Simulation summary

Q: What does HSE06+D3 give for ZnIn2S4 [P63mc]?
A: The calculated Eg^dir is 1.23 eV, the mass per unit volume is 4.54 g/cm3 and the E_hull (compound itself excluded from the hull) is 86 meV per atom.
In the lab, it shows an optical gap of 2.44 eV (hexagonal, powder, hydrothermal flower-like particles about 1 um across, approximate value, UV-vis diffuse reflectance). In the lab, ZnIn2S4 (layered hexagonal) shows a density of 4.38 g/cm³.

Task: estimate the HSE06 result for thallium carbonate [C2/m, No. 12].
Answer: calculated Eg^dir 4.46 eV, mass per unit volume 6.22 g/cm3 and E_hull (compound itself excluded from the hull) -195 meV per atom
Experimentally, Tl2CO3 (monoclinic, C2/m) has a density of 7.11 g/cm³ (298 K).

Task: estimate the HSE06 result for Sn2I3Br [R-3m].
Answer: calculated Eg^dir 2.24 eV

Q: What does HSE06 give for CsCuNa2O2 [Pnnm, No. 58]?
A: The calculated Eg^dir is 3.42 eV.

Task: estimate the HSE06 result for Na2SrHgSb2 [Pmc21].
Answer: calculated Eg^dir 0.24 eV

Task: estimate the HSE06 result for RbAuO [I4/mmm].
Answer: calculated Eg^dir 2.75 eV, mass per unit volume 6.68 g/cm3 and E_hull (compound itself excluded from the hull) -86 meV per atom

Task: estimate the HSE06 result for IInTe [P6_3mc, No. 186].
Answer: calculated Eg^dir 1.80 eV

Q: What does HSE06 give for AgCuGa2O4 [R-3m]?
A: The calculated Eg^dir is 3.04 eV.

Q: What does HSE06 give for BaO12Sr3Ti4 [P4/mmm, No. 123]?
A: The calculated Eg^dir is 3.56 eV.
When Ba0.25Sr0.75TiO3 (alloy, Pm-3m) is measured, the band gap is 3.4 eV (film, UV-vis spectrophotometry).

Task: estimate the HSE06 result for Ca2PtTiO6 [P21/c].
Answer: calculated Eg^dir 2.39 eV and calculated Eg (with SOC) 2.30 eV

Task: estimate the HSE06 result for LaNa5O16W4 [I4_1/a, No. 88].
Answer: calculated Eg^dir 5.89 eV

Q: What does HSE06 give for As2KNbNi [I-4m2, No. 119]?
A: The calculated Eg^dir is 0.72 eV.

Task: estimate the HSE06 result for Cr2N3Nb [P-6m2, No. 187].
Answer: calculated Eg^dir 0.39 eV

Q: What does HSE06 give for AuKS [Cmcm, No. 63]?
A: The calculated Eg^dir is 3.25 eV.

Task: estimate the HSE06 result for B2BaO8Si2 [P-3, No. 147].
Answer: calculated Eg^dir 7.14 eV

Task: estimate the HSE06 result for phase III potassium nitrate.
Answer: calculated Eg^dir 5.18 eV, mass per unit volume 2.08 g/cm3 and E_hull (compound itself excluded from the hull) -133 meV per atom
As measured, KNO3 (orthorhombic, Pnma) has a density of 2.11 g/cm³ (298 K).

Q: What does HSE06 give for SbAsO4 [P21/m]?
A: The calculated Eg^dir is 4.69 eV.

Q: What does HSE06 give for Cl7GaRb2 [P2_1/m, No. 11]?
A: The calculated Eg^dir is 4.32 eV, the mass per unit volume is 2.39 g/cm3 and the E_hull (compound itself excluded from the hull) is 17 meV per atom.

Q: What does HSE06 give for β-silver cadmium iodide [I-4, No. 82]?
A: The calculated Eg^dir is 2.88 eV.

Task: estimate the HSE06+D3 result for TlAlSe2 [I4/mcm].
Answer: calculated Eg^dir 0.87 eV and mass per unit volume 6.55 g/cm3

Task: estimate the HSE06 result for NaMo2SbO8 [C2].
Answer: calculated Eg^dir 3.77 eV

Q: What does r2SCAN give for yttrium tantalate [Cmc2_1, No. 36]?
A: The calculated Eg^dir is 4.36 eV.
When YTaO4 (C2/c) is measured, the band gap is 5.0 eV (transmittance).

Q: What does r2SCAN+rVV10 give for CaHLaN2 [R3m, No. 160]?
A: The calculated Eg^dir is 1.90 eV.

Task: estimate the HSE06 result for HgO4Zn3 [C2, No. 5].
Answer: calculated Eg^dir 2.32 eV